Computed values

| Compound | Space group | System | Method | Remark | Result | measured |
|---|---|---|---|---|---|---|
| Cu-Co-Ni-Al compound CuCoNi2Al4 | Pmmm | uniaxial [010] strain of -1% | PBEsol | - | cell volume per atom 11.9 Å³ per atom | - |
| Ni-Au compound Ni7Au | P4/mmm | biaxially strained by -3% in the (001) plane | EAM (force field) | - | strain energy 13.76 meV per atom; mean in-plane stress σ∥ (positive = tensile) -6.753 GPa | - |
| CsCl-type RhAl | - | - | r²SCAN | - | density of electronic states g(E) within roughly 0.2 eV on either side of the Fermi level 0.243 states/eV per atom; average electron speed at the Fermi level 6.151 10⁵ m/s | - |
| strontium aluminum zirconium oxide (SrAl2ZrO6) | Imm2 | - | PBE | doubtful | directional harmonic mean hole mass ⟨1/mh*⟩⁻¹ 1.281 m_0 | - |
| ScYSi2O7 | C2 | biaxially strained by +3.6% in the (001) plane | r²SCAN | - | unit-cell parameter a 6.958 Å; lattice parameter b 8.992 Å; unit cell dimension c 4.528 Å; mass density 3.631 g/cm^3; average distance from each atom to its closest neighbor 1.735 Å; shortest Sc–X distance (X in the first shell) 2.138 Å | - |
| Pb7S4Se3 | R3m | - | PBE | doubtful | CBM effective mass 0.15 m_0 | - |
| Pt2NCl | P-4m2 | biaxially strained by +0.8% in the (001) plane | PBEsol | - | strain component in the direction normal to (001) -0.832 % | - |
| manganese iron silicide (MnFe2Si) | Fm-3m | - | WC | - | cell volume per atom 10.7 Å³ per atom | volume 10.92 Å³/atom (diffraction) |